Q: What does PBEsol give for Fe incorporated on the Mn sublattice in CrMnSb2 in Pnnm, orthorhombic (1 out of 8)?
A: The density of states within about 0.4 eV of the Fermi level is 0.664 states/eV per atom, the spin polarisation near the Fermi level is -14.34 %, the net spin moment of the cell is 41.52 μB and the largest spin moment on one atom is 2.901 μB.

Task: estimate the HSE06 result for Ti substituting for Hf in a sheet of HfSe2 (1 in 12).
Answer: theoretical widest gap near the Fermi level 1.001 eV and theoretical gap between filled and empty levels 1.001 eV

Task: estimate the r2SCAN+D3(BJ)-ATM result for a two-dimensional structure of Be2PI in R3m, rhombohedral (1 monolayer) (remark: doubtful).
Answer: ionization energy 5.34 eV

Q: What does PBEsol give for CsAlS2 in C2/c, monoclinic?
A: The formation energy is -1.36 eV/atom.

Task: estimate the PBEsol result for Ge2Bi2Te5 in Cm, monoclinic.
Answer: density 7.112 g/cm³, mean distance to the nearest neighbour 2.870 Å, lattice constant a 13.53 Å, lattice constant b 6.088 Å, lattice constant c 9.547 Å and β of the conventional cell 134.5 °
Measurements on Ge2Bi2Te5 (trigonal, P-3m1) find a density of 7.28 g/cm³ (87 K, calculated from lattice parameters).

Task: estimate the HSE06@PBE result for a neutral missing O atom (site 2 of 6) in ordered In0.5Ga1.5O3 in Cm, monoclinic (30-atom host supercell).
Answer: theoretical widest gap near the Fermi level 2.618 eV and theoretical gap between filled and empty levels 2.618 eV
Experimentally, In0.5Ga1.5O3 (alloy, monoclinic beta-Ga2O3 type (dominant), C2/m) has a band gap of 4.55 eV (film).

Task: estimate the HSE06 result for Mg2SnSiO6 in R3 (remark: doubtful: it includes the strain energy of another functional's geometry).
Answer: energy of mixing from MgSiO3 and MgSnO3 in the R-3 structure 36.24 meV/atom

Task: estimate the PBE result for the (1 1 0) face of Ca3BN3 in P4/mmm, tetragonal (10.1 Å thick film).
Answer: electron affinity 2.03 eV

Q: What does PBE+D3(BJ) give for Ti3F6Br5Cl in C2 (remark: doubtful)?
A: The mean electronic relative permittivity is 3.793.

Q: What does LDA give for a sheet of rhombohedral Bi2Se3 in R-3m (1 layer)?
A: The formation energy is -0.27 eV/atom.

Q: What does PBE give for Sb incorporated on the Pb sublattice in hunchunite (Au2Pb) (1 out of 8)?
A: The theoretical gap between filled and empty levels is 0.000 eV.

Q: What does MACE-MPA-0 (machine-learned potential) give for a neutral Si-on-Ge antisite in zinc-blende SiGe in F-43m (32-atom cell, Ge-rich)?
A: The formation energy is -0.12 eV.

Task: estimate the vdW-DF result for neutral H at an interstitial site in NbWS3Se in P3m1, trigonal (relative to the pure elements, supercell of 24 atoms) (remark: doubtful: it includes the strain energy of another functional's geometry).
Answer: formation energy -0.23 eV

Task: estimate the LDA result for a sheet of CdI2-type MgI2 in P-3m1 (2 layers).
Answer: theoretical band gap 3.69 eV

Task: estimate the LDA result for ordered BaI0.25Cl1.75 in Pm, monoclinic.
Answer: density 4.535 g/cm³, mean distance to the nearest neighbour 3.070 Å, lattice constant a 7.874 Å, lattice constant b 4.629 Å, lattice constant c 9.287 Å and β of the conventional cell 90.27 °

Task: estimate the HSEsol result for ordered BiAsSe1.5Te1.5 in Pm, monoclinic.
Answer: theoretical band gap 0.25 eV

Task: estimate the HSE06 result for Cl incorporated on the S sublattice in a sheet of HfS2 (1 out of 24) (remark: doubtful).
Answer: ionization energy 4.93 eV

Task: estimate the r2SCAN result for BaMgSi in P4/nmm, tetragonal.
Answer: density of states within about 0.2 eV of the Fermi level 0.094 states/eV per atom

Task: estimate the optB88-vdW result for the (010) surface of GeSiO4 in Cmmm (6.1 Å film).
Answer: ionization energy 8.18 eV

Task: estimate the LDA result for As incorporated on the Se sublattice (next to 3 Ta) in TaWS2Se2 in P3m1, trigonal (12.5% As doping).
Answer: density of states within about 0.4 eV of the Fermi level 0.386 states/eV per atom

Q: What does r2SCAN+rVV10 give for the (0 0 1) face of rock-salt YS in Fm-3m, cubic (8.3 Å thick film)?
A: The work function is 2.31 eV.

Task: estimate the PBEsol result for the (1 0 1) face of rutile TiO2 (9.9 Å thick film).
Answer: ionization energy 6.75 eV
Experiment gives TiO2 (P42/mnm) an ionisation energy of 8.2 eV ((110) face).

Task: estimate the r2SCAN result for Sn incorporated on the Al sublattice in calcite-type AlBO3 in R-3c, rhombohedral (1 out of 8).
Answer: net spin moment of the cell 1 μB and largest spin moment on one atom 0.426 μB

Task: estimate the LDA result for a substitutional Ga impurity in Ge (1 out of 32) (remark: doubtful).
Answer: substitution energy -0.01 eV